[r²SCAN+SOC] In2GaAlAs3P (Cm), +1% (001) biaxial strain: calculated E_g (direct) = 0.833 eV
[HSE06 hybrid DFT] thallium palladium mercury chloride (Tl2PdHgCl6) (C2/m): calculated E_g (direct) = 2.958 eV
[DFT-LDA] tin cadmium selenide (SnCd4Se5) (I-4): calculated E_g (direct) = 1.553 eV
[evGW@r²SCAN] B20 RuGe (P2_13) (remark: doubtful): calculated E_g (direct) = 0.461 eV [experiment: band gap = 0.15 eV (B20 cubic, ceramic, electrical resistivity)]
[HSE06 hybrid DFT] Al5Sb3As2 (Cm), +2.25% biaxial strain in the (001) plane: calculated E_g (direct) = 1.836 eV, strain energy = 9.344 meV per atom, average in-plane stress (tensile positive) = 2.446 GPa
[revM11] magnesium niobium oxide (Mg3Nb2O8) (R-3m), at the lattice parameters of Mg3V2O8: calculated E_g (direct) = 11.92 eV
[HSE06 hybrid DFT] zinc hexafluorozirconate (ZnZrF6) (R-3), uniaxial strain ∥ [0001]: +1.6%, transverse dimensions constant: calculated E_g (direct) = 8.788 eV
[HSE06 hybrid DFT] Si7C (Pm), at the lattice parameters of Ge7C (remark: doubtful): calculated E_g (direct) = 0.202 eV
[HSE06 hybrid DFT] magnesium indium gallium oxide (Mg2In3GaO8) (R-3m), at the lattice parameters of Cd2In3GaO8: calculated E_g (direct) = 3.123 eV
[HSEsol] indium gallium aluminum antimonide (InGa3Al3Sb7) (R3m): calculated E_g (direct) = 0.574 eV
[HSE06 hybrid DFT] wurtzite CdO (P63mc), started as Cmc21: calculated E_g (direct) = 1.124 eV [experiment: CdO (Fm-3m): smallest direct gap = 2.22 eV (polycrystal, optical, degenerate n-type, annealed at 800 C, Burstein-shifted, photocurrent spectroscopy)]
[rVV10] ordered Sn0.25Si0.75 (R-3m), +1.5% (0001) biaxial strain (remark: doubtful: the gap is so narrow that the bands may be crossed or inverted): calculated E_g (direct) = 0.044 eV
[GGA-PBEsol] magnesium metavanadate (MgV2O6) (C2/m), -1.6% (010) biaxial strain: calculated E_g (direct) = 2.735 eV
[mBEEF] Bi2VSbO8 (I-4), P = 5 GPa: calculated E_g (direct) = 2.575 eV
[M05-2X] Zr4Fe2Pd2Bi3Sb (C2): calculated E_g (direct) = 3.172 eV
[ωB97X] calcium lead telluride (CaPbTe2) (P4/mmm): calculated E_g (direct) = 5.120 eV
[HSE06 hybrid DFT] indium aluminum nitride (InAl6N7) (R3m), under uniaxial strain of +0.5% in the [0001] direction: calculated E_g (direct) = 2.475 eV
[GGA-PBEsol] ordered PbSe0.8Te0.2 (R-3m): calculated E_g (direct) = 0.271 eV
[GW (G₀W₀@PBE)] HgZn7S7Se (P3m1): calculated E_g (direct) = 0.971 eV
[LC-ωPBE] rutile titanium dioxide (P4_2/mnm), +3.6% shear deformation between [110] and [001]: calculated E_g (direct) = 8.755 eV [experiment: unstrained TiO2 (rutile, P42/mnm): smallest direct gap = 3.2 eV]
[DFT-LDA] nitrosyl chloride (NOCl) (P2_1/c), P = 4 GPa: calculated E_g (direct) = 1.458 eV
[RS-DDH] sodium lithium calcium phosphide (Na2Li2CaP2) (R-3m), under uniaxial strain of -1.6% in the [1-100] direction: calculated E_g (direct) = 2.141 eV
[HSEsol] CuAgHgSiSeTe3 (P1), at the lattice parameters of NaAgHgSiSeTe3: calculated E_g (direct) = 0.940 eV
[DFT-LDA] RbAuSeS2 (C2/c): calculated E_g (direct) = 1.261 eV